Computed values

With revTPSS, we obtain for an Au-on-Pd substitution (AuPd) in PtPdSe4 (P21/c) (site fraction 1/4) (remark: doubtful: it includes the strain energy of another functional's geometry) a substitutional energy of 1.14 eV. Calculations on NbW3 (P4/mmm) with PBEsol yield a density ρ of 16.66 g/cm^3, an average nearest-neighbour interatomic distance of 2.753 angstrom, an average distance between Nb and its 8 nearest neighbours of 2.753 angstrom and an average distance between W and its 8 nearest neighbours of 2.753 angstrom. With PBE, we obtain for a (110)-cut slab of CoTi (thickness of about 8 Å, with substitution of the outermost Ti by Al) an average nearest-neighbour interatomic distance of 2.473 angstrom, a thickness t measured between outermost atomic centres of 6.181 angstrom and a nearest-neighbour separation between a substitutional atom and the host film of 2.575 angstrom. With GLLB-SC, we obtain for HfPtS4 (P2/m) an electron effective mass of 0.44 m_e. Calculations on Mo2Se3Te (Cm) with LDA yield a calculated VBM–CBM gap of 0.69 eV. In experiments on Mo2Se3Te (alloy, P63/mmc), the optical gap is 1.42 eV (1 layer, photoluminescence peak). With PBE, we obtain for the (0001) surface of Co3Si (P63/mmc) (7.8 Å film) (remark: doubtful: it includes the strain energy of another functional's geometry) an E_surf of 2.34 J m-2. Calculations on the (010) Mo2AsP surface (Pmc21) (6.4 Å thick film) with PET-MAD-S 1.6 (machine-learned potential) yield an E_surf of 2.33 J m-2. Calculations on 2H-tungsten diselenide with HSE06 yield a calculated largest E_g near the Fermi energy of 1.392 eV and a calculated energy of the lowest unoccupied state relative to the highest occupied state of 1.392 eV. Experimentally, WSe2 (P63/mmc) has a band gap of 1.2 eV (2H, bulk, indirect).